| Crystal | Space group | Method | Remark | Net magnetic moment [μB per atom] | measured |
|---|---|---|---|---|---|
| Zn2SiS4 | No. 31 | r2SCANh | - | 0.0 | - |
| perovskite CaMnO3 | No. 62 | DFT-r2SCAN | - | 0.0 | - |
| CaYAlO4 | No. 129 | DFT-r2SCAN | - | 0.0 | - |
| LiSrLa2AsS3 | No. 31 | DFT-r2SCAN | - | 0.0 | - |
| Ir6Ga2B | No. 87 | DFT-PBE | - | 0.0 | - |
| NiRhF7 | No. 20 | r2SCAN+U | - | 0.0 | - |
| Ag2MgF8 | No. 12 | DFT-r2SCAN | - | 0.0 | - |
| NaCrTc2O6 | R3 | r2SCAN+U | - | 0.3 | - |
| Mg4Ni2GeO8 | No. 139 | DFT-HSE06 | - | 0.0 | - |
| ScReC2 | No. 194 | DFT-PBE | - | 0.0 | - |
| Cs2Cu2ZrTe4 | No. 132 | DFT-PBE | - | 0.0 | - |
| SbAsTe3 | No. 160 | r2SCAN+D4 | - | 0.0 | - |
| Na3BSe3 | No. 176 | DFT-r2SCAN | - | 0.0 | - |
| CdSnBi | No. 12 | DFT-r2SCAN | - | 0.0 | - |
| Hf4TaCuAu4 | No. 85 | DFT-PBE | - | 0.0 | - |
| CsCa(OH)3 | R3 | r2SCAN+rVV10 | - | 0.0 | - |
| RbVN2 | No. 64 | DFT-r2SCAN | - | 0.0 | - |
| PaIr2 | Fd-3m | DFT-r2SCAN | - | 0.0 | - |
| wolframite-type FeVO4 | P2/c | r2SCAN+U | - | 0.0 | - |
| KAgC2O5 | No. 1 | DFT-r2SCAN | - | 0.0 | - |
| gamma-KNO3 | - | r2SCANh | - | 0.0 | - |
| Na4SnO4 | No. 114 | DFT-r2SCAN | - | 0.0 | - |
| perovskite LaZrO2N | - | DFT-PBE | - | 0.0 | - |
| Fe3Se4 | Pmm2 | DFT-r2SCAN | - | 0.0 | Fe3Se4 (C2/m): saturation moment per atom = 0.09857 μB (experimental value quoted from Adachi 1961) |
| CaMnBi2 | No. 129 | DFT-r2SCAN | - | 0.0 | - |
| EuSeO3 | No. 2 | DFT-HSE06 | - | 1.4 | - |
| Ba2LaUO6 | No. 225 | r2SCAN+U | - | 0.0 | - |
| MnF2 | No. 227 | DFT-PBE | - | 0.0 | - |
| WNi2Os3 | Pm | DFT-PBE | - | 0.0 | - |
| Ba2Sr5I12 | No. 164 | DFT-r2SCAN | - | 0.0 | - |
| Cs2Sn2IBr5 | P4/mbm | r2SCAN+rVV10 | - | 0.0 | - |
| Tm2O3 | No. 167 | DFT-r2SCAN | 4f moments left out | 0.0 | - |